{"compound": "CoSi2", "space_group": "P-3m1", "method": "PBE", "volume [Å³ per atom]": 12.4, "measured": "CoSi2 (Fm-3m): volume 12.87 Å³/atom (diffraction)"}
{"compound": "FeNi3GaAl3", "space_group": "P4mm", "method": "PBE", "volume [Å³ per atom]": 12.1}
{"compound": "BaCaC2O6", "space_group": "R-3m", "method": "PBEsol", "volume [Å³ per atom]": 13.9, "measured": "BaCaC2O6 (P21): volume 13.45 Å³/atom (diffraction)"}
{"compound": "cubic potassium cadmium fluoride", "space_group": "Pm-3m", "system": "external pressure of 6 GPa", "method": "SevenNet-l3i5+D3(BJ) (machine-learned potential)", "volume [Å³ per atom]": 16.1, "measured": "KCdF3 (Pnma) at ambient pressure: volume 16.13 Å³/atom (diffraction)"}